With DFT-PBE, we obtain for Fe5Rh4Ni in P4/m a V/N of 13.2 Å³/atom.
Calculations on rhombohedral Ge4NiRu in No. 166 (+2% uniaxial strain along [11-20]) with DFT-PBEsol yield a V/N of 16.0 Å³/atom.
With DFT-PBE, we obtain for tetragonal Cd2SSe in No. 115 a V/N of 27.9 Å³/atom.
Calculations on triclinic Br3CsSr in No. 1 (at 2 GPa) with PET-OMat-S (machine-learned potential) yield a V/N of 39.8 Å³/atom.
In experiments on unstrained GeO2 (P42/mnm), the volume is 9.26 Å³/atom (diffraction). Calculations on rutile GeO2 (-0.5% biaxial strain in the (001) plane) with DFT-PBEsol yield a V/N of 9.4 Å³/atom.
Calculations on monoclinic Al2Ga3InN6 in No. 8 (+2% biaxial strain in the (001) plane) with DFT-PBE yield a V/N of 12.3 Å³/atom.
With DFT-PBEsol, we obtain for cubic Al4As3Sb in No. 215 a V/N of 25.1 Å³/atom.
With PET-OMAD-S (machine-learned potential), we obtain for rhombohedral Hf2N4NbTi in No. 160 (+2% biaxial strain in the (0001) plane) a V/N of 10.8 Å³/atom.